DFT results

beta-BeO, (110) in-plane biaxial strain of -2% by PBEsol → E_strain 9.421 meV/atom, mean biaxial stress (tension positive) -10.21 GPa
MgCdSe2 (I-42d, tetragonal) by r2SCAN50 → calculated energy gap 4.9 eV
α-Pt2Si, (100) in-plane biaxial strain of +2.4% by MS1 → mean density of states in a window of roughly ±0.2 eV centred on EF 0.249 states/eV per atom, average Fermi velocity 10.84 10⁵ m/s, E_strain 13.41 meV/atom, mean biaxial stress (tension positive) 5.254 GPa
SrGeSb2O8 (C2/m, monoclinic) by r2SCAN+D3(BJ)-ATM (remark: doubtful: it includes the strain energy of another functional's geometry) → formation energy -1.8 eV/atom
Mg3STe2 (Imm2, orthorhombic) by HSE06 → calculated energy gap 2.8 eV
Pt2GeO6 (C2/m, monoclinic) by LDA+U → me* 0.87 m0
MgZn2N2 (P-3m1, trigonal), (0001) in-plane biaxial strain of -1% by sX-LDA → calculated energy gap 1.2 eV
MgAl2GeN4 (I-4) by DD-r2SCANH → calculated energy gap 5.2 eV
M-type LuTaO4 (C2/c, monoclinic), -2.4% equibiaxial strain in (001), other strain components zero by r2SCAN → lowest zone-centre optic mode frequency (negative when imaginary) 117.3 cm^-1, average electronic part of the relative permittivity 4.502, long-wavelength index of refraction (isotropic average) 2.122 [measured: unstrained LuTaO4 (M'-type fergusonite, P2/a, P2/c): electronic permittivity 4.18 (ceramic, 300 K, infrared reflectivity fit)]
SrMgAu2Al2 (P-3m1) by HSEsol+SOC → mean density of states in a window of roughly ±0.2 eV centred on EF 0.299 states/eV per atom
LuO2 (C2/m, monoclinic) by r2SCAN (remark: without LO-TO splitting) → highest-frequency Γ mode without LO–TO splitting 910 cm^-1
WMo3Se8 (P-6m2, hexagonal), ε_[11-20] = +0.75%, uniaxial by AK13 → calculated energy gap 1.1 eV